tetragonal NbKO3 / PET-MAD-S 1.6 (machine-learned potential) / mean atomic volume: 13 Å³/atom [experiment: volume = 12.98 Å³/atom (diffraction)]
Pb2ZrTiO6 (space group P4/mmm) / PBEsol / harmonic mean of the directional hole effective masses: 0.427 m_0
Al2InSc2N5 (space group #12) / PBEsol / unit-cell edge length a: 10.12 angstrom / b-axis lattice constant: 3.101 angstrom / lattice constant c: 7.606 angstrom / theoretical density: 5.258 g/cm³ / average nearest-neighbor distance: 2.100 angstrom / ∠(a, c) of the conventional cell: 119.5 °
MoZrN2 (space group #187), -1% equibiaxial strain in (10-10) / SevenNet-0 (machine-learned potential) / E(ε) − E(0): 2.484 meV atom⁻¹ / mean biaxial stress (tension positive): -3.642 GPa
Ti2YLaO6 (space group #123) / PBE / electronic density of states near the Fermi level (within about 0.2 eV): 0.428 states/eV per atom
K2SnGeCl6 (space group Pm) / PBE0@PBE / calculated lowest direct bandgap: 4.773 eV
HgCdSeTe (space group #25) / r2SCAN / mean atomic volume: 32 Å³/atom
Nb4HfC2N3 (space group #160), external pressure of 4 GPa / SevenNet-0 (machine-learned potential) / mean atomic volume: 11 Å³/atom
Sn3Ge4Te7 (space group C2/m) / LDA (remark: doubtful: so small a gap may close between the k-points) / calculated energy gap: 0.1 eV
Ru2BiKO6 (space group #44), ε_[001] = -1.5%, uniaxial / rSCAN / calculated energy gap: 0.0 eV
Zn3GeO4 (space group #160) / vdW-DF (remark: doubtful) / harmonic mean of the directional hole effective masses: 5.284 m_0
cubic ScN, +1% equibiaxial strain in (111) / PBE (remark: without LO-TO splitting) / maximum zone-center phonon frequency (no LO-TO splitting): 267 1/cm [experiment: ScN (Fm-3m): highest zone-centre phonon = 340.7 cm⁻¹ (film, spectroscopic ellipsometry)]